DFT results

compound & symmetry & system & functional & remark & B_0 [GPa] & lab value \\
\hline
tetragonal Ba1 O6 Pb1 Sn2 & P4/mmm & - & SevenNet-l3i5 (machine-learned potential) & - & 140 & - \\
TaSiC2 & P3m1 & - & PET-OMAD-S (machine-learned potential) & - & 200 & - \\
monoclinic Al7 As1 P6 & Cm & - & GFN1-xTB (tight binding) & - & 70 & - \\
monoclinic Cd1 Mg4 O6 Zn1 & P2/m & - & SevenNet-0+D3(BJ) (machine-learned potential) & - & 151 & - \\
orthorhombic In1 Na1 S1 Te1 & I2_12_12_1 & - & PET-OMat-S (machine-learned potential) & doubtful: it relaxed to a cell whose proportions differ from the given one's by over 8% & 22 & - \\
orthorhombic Al3 As2 P1 & Cmc2_1 & - & PBEsol & - & 77 & - \\
trigonal MgGeN2 (magnesium germanium nitride) & P3m1 & - & PET-OMAD-S (machine-learned potential) & - & 136 & - \\
Al5GaSb6 & P31m & - & PET-MAD-S 1.6 (machine-learned potential) & - & 51 & - \\
tetragonal Fe1 N2 Nb1 & P-4m2 & - & PET-OMat-S (machine-learned potential) & - & 89 & - \\
cubic Cs1 K1 Te1 & F-43m & constrained to the CsKSe lattice & r2SCAN+D4 & - & 26 & - \\
hexagonal ordered Hg0.5Zn0.5S & P6_3mc & - & PBE & - & 58 & - \\
cubic columbium carbide & - & - & MACE-MPA-0 (machine-learned potential) & - & 335 & bulk modulus = 296 GPa \\
anduoite (ruthenium diarsenide) & - & - & RPBE & - & 142 & - \\
cubic Co2 Te4 Zn1 & Fd-3m & - & PET-OMat-S (machine-learned potential) & - & 62 & - \\
tetragonal WP (tungsten monophosphide) & I4_1md & - & PET-OMat-S (machine-learned potential) & - & 228 & - \\
Ag2BaMgP2O8 & P-3m1 & - & PBEsol & - & 100 & - \\
hexagonal Co1 Ni2 Pd1 & P-6m2 & - & SevenNet-0 (machine-learned potential) & - & 195 & - \\
orthorhombic ordered TiTa0.5Nb0.5N2 & Pmm2 & - & SevenNet-0 (machine-learned potential) & - & 311 & - \\
cubic Li3 Zn1 & Fm-3m & constrained to the Li3Au lattice & PBEsol & - & 31 & - \\
orthorhombic ordered Cd0.5Hg0.5Se0.5Te0.5 & Pmm2 & - & LDA & - & 51 & - \\
rhombohedral Cr4 Mo1 N5 & R-3m & - & MACE-MPA-0 (machine-learned potential) & - & 164 & - \\
orthorhombic La1 N4 Sc3 & Cmmm & - & PBE & - & 167 & - \\
rhombohedral Lu1 O3 Sc1 & R3 & - & MACE-MPA-0 (machine-learned potential) & - & 163 & - \\
trigonal C1 Cr4 N4 Ti1 & P3m1 & - & SevenNet-l3i5 (machine-learned potential) & - & 340 & - \\
ZrMoGeSi3 & Amm2 & - & PET-OMat-S (machine-learned potential) & - & 142 & - \\
cubic ordered Sn0.125Si0.875 & P-43m & - & LDA & - & 87 & - \\
orthorhombic Hf2 Lu1 Zr1 & Pmm2 & - & PET-OMat-S (machine-learned potential) & - & 83 & - \\
α-germanium & - & - & GFN1-xTB (tight binding) & - & 69 & bulk modulus = 77 GPa (diamond structure, single crystal) \\
monoclinic In1 O7 Sc1 Si2 & C2 & - & PBE & - & 154 & - \\
rhombohedral Al1 B4 N4 P1 & R3m & - & MACE-MPA-0 (machine-learned potential) & - & 242 & - \\
low quartz (silicon(IV) oxide) & - & - & rigid-ion Morse (force field) & - & 38 & bulk modulus = 36.6 GPa (quartz, isotropic polycrystalline average) \\
α-aluminium trifluoride & R-3c & - & r²SCAN & - & 48 & bulk modulus = 53.06 GPa (powder, 295 K, diamond-anvil X-ray diffraction) \\